Task: estimate the PET-MAD-S 1.6 (machine-learned potential) result for ordered TaW0.8Mo0.2 (P4/mmm, No. 123).
Answer: bulk elastic modulus 185 GPa

Q: What does DFT (LDA) give for COSe (R3m, No. 160) (under biaxial strain of +4.5% in the (10-10) plane, other dimensions fixed)?
A: The calculated bandgap is 3.62 eV.

Q: What does optB88-vdW give for CaRuCuSi2 (I-4m2, No. 119) ((001) biaxial strain, ε = -1.5%)?
A: The density of states N(E) averaged over approximately EF ± 0.2 eV is 0.546 states/eV per atom.

Task: estimate the r2SCAN-L result for 1T-PdSe2 (P-3m1) (started as octahedral (1T)).
Answer: density of states N(E) averaged over approximately EF ± 0.2 eV 0.404 states/eV per atom and average Fermi velocity 5.155 10⁵ m/s

Q: What does SCAN give for CsCrTe2 (R3m, No. 160)?
A: The magnetization M is 0.75 Bohr magnetons per atom.

Q: What does DFT-PBEsol give for Pd2AuBi4 (R-3m, No. 166) (at 3 GPa)?
A: The density of states N(E) averaged over approximately EF ± 0.2 eV is 0.380 states/eV per atom.

Q: What does SCAN0 give for InAl2As3 (Cm, No. 8) (Cm atomic arrangement)?
A: The median optical excitation energy is 5.772 eV.

Task: estimate the DFT (LDA) result for Pt2ZnSi2 (C2/m, No. 12).
Answer: bulk elastic modulus 170 GPa

Q: What does DFT-PBEsol give for KCoO2 (R-3m, No. 166)?
A: The bulk elastic modulus is 145 GPa.

Task: estimate the hybrid DFT (HSE06) result for Sr2Ca2SbBiSe (I4mm).
Answer: calculated minimum direct energy gap 1.244 eV

Task: estimate the optB86b-vdW+U result for Mn2Cl2BrI (Cm, No. 8) (magnetic configuration: parallel).
Answer: atomic volume 26.6 Å³/atom

When Cl (Cmce) is measured, the volume is 28.35 Å³/atom (100 K, diffraction).
Q: What does r2SCAN+D3(BJ) give for chlorine (Pbca, No. 61)?
A: The atomic volume is 27.4 Å³/atom.

Q: What does DFT (r2SCAN) give for Ba3CaSn2O8 (P-3m1, No. 164) (remark: doubtful: two programs disagree under PBEsol)?
A: The directional harmonic mean hole mass ⟨1/mh*⟩⁻¹ is 1.138 mₑ.

Task: estimate the r2SCANh result for Sr2HfSe4 (P21/m, No. 11).
Answer: calculated bandgap 3.08 eV

Task: estimate the hybrid DFT (HSE06) result for Ir7Pd2 (P-31m, No. 162) (at the lattice parameters of Ir7Ni2).
Answer: density of states N(E) averaged over approximately EF ± 0.2 eV 0.768 states/eV per atom

Task: estimate the MACE-MPA-0+D3(BJ) (machine-learned potential) result for LiHg2InS4 (Pmn21).
Answer: lowest Γ-point phonon frequency excluding acoustic modes (imaginary reported as negative) 22.26 1/cm

In the lab, PbSe (Fm-3m) shows a density of 8.1 g/cm³ (300 K).
Q: What does r2SCAN+rVV10 give for lead(II) selenide (I4/mmm, No. 139)?
A: The a-axis length is 4.353 angstrom, the lattice parameter c is 13.09 angstrom, the ρ is 7.665 g/cm3 and the average nearest-neighbor distance ⟨dNN⟩ is 2.793 angstrom.

Task: estimate the hybrid DFT (HSE06) result for BaKNiF6 (P312, No. 149).
Answer: magnetization M 0.11 Bohr magnetons per atom

Task: estimate the DFT-PBEsol result for Mg2HgZnS4 (Cm, No. 8).
Answer: median optical excitation energy 5.785 eV

Q: What does DFT (r2SCAN) give for W2Cr3N5 (P-6m2)?
A: The ρ is 10.89 g/cm3, the average nearest-neighbor distance ⟨dNN⟩ is 2.083 angstrom, the a-axis length is 2.791 angstrom, the lattice parameter c is 13.41 angstrom and the mean Cr-site bond distance (CN = 6) is 2.077 angstrom.

Task: estimate the PET-OMat-S (machine-learned potential) result for La2Pt3Ag3 (Amm2, No. 38).
Answer: atomic volume 21.7 Å³/atom

Q: What does AM05 give for Ni2W2Si3Ge (P4mm)?
A: The atomic volume is 12.8 Å³/atom.

Q: What does HSE12 give for MoRu2Ni (P4/mmm, No. 123) ([100] axis strained uniaxially by +1.6%)?
A: The calculated bandgap is 0.00 eV.

In experiments on ZrAl3 (tetragonal, I4/mmm), the band gap is 0 eV (a metal, no gap).
Task: estimate the SCAN result for D022 zirconium trialuminide.
Answer: calculated bandgap 0.00 eV